{"formula": "YVO3", "sg": "No. 74", "case": "+2% uniaxial strain along [010]", "xc": "CHGNet 0.3.0 (machine-learned potential)", "volume [Å³/atom]": 12.0, "experiment": "unstrained YVO3 (Pnma): volume 11.14 Å³/atom (diffraction)"}
{"formula": "ordered Hf0.5Ti0.5Se2", "sg": "No. 7", "xc": "SevenNet-0 (machine-learned potential)", "bulk modulus B0 [GPa]": 64}
{"formula": "ordered Na0.5Li0.5FeF3", "sg": "No. 38", "case": "+1% uniaxial strain along [100]", "xc": "PBEsol+U", "largest local magnetic moment (spin contribution) [Bohr magnetons]": 3.755}
{"formula": "AlInO3", "sg": "No. 167", "xc": "r²SCAN", "formation energy [eV/atom]": -2.48}
{"formula": "Fe4Co3Ni", "sg": "No. 123", "xc": "AM05", "net spin moment [μB/atom]": 2.10}
{"formula": "CdPTe3", "sg": "No. 12", "case": "+3.6% biaxial strain in the (001) plane", "xc": "PET-OMAD-S+D3(BJ) (machine-learned potential)", "strain energy [meV per atom]": 14.45, "average in-plane stress (tensile positive) [GPa]": 2.271}
{"formula": "ZrMoSiGe", "sg": "Pmmm", "case": "at 12 GPa", "xc": "r²SCAN", "a [Å]": 3.470, "lattice constant b [Å]": 3.947, "unit cell dimension c [Å]": 4.509, "theoretical density [g cm⁻³]": 7.740, "mean NN distance [Å]": 2.628, "shortest Mo nearest-neighbour distance [Å]": 2.628}
{"formula": "rocksalt ScN", "xc": "LDA", "Poisson's ratio (Voigt–Reuss–Hill average)": 0.190, "polycrystalline P-wave velocity [km s⁻¹]": 9.999, "speed of sound (shear waves, polycrystal) [km s⁻¹]": 6.184, "elastic Debye temperature θD [K]": 916.5, "experiment": "Debye temperature 721 K"}